DFT results

crystal	space group	system	theory	volume [Å³/atom]	observed
LaHBrI	R3m	at 2 GPa	LDA	24.3	-
CdHgO2	#123	-	PET-OMAD-S (machine-learned potential)	13.5	CdHgO2 (C2/m): volume = 15.04 Å³/atom (diffraction)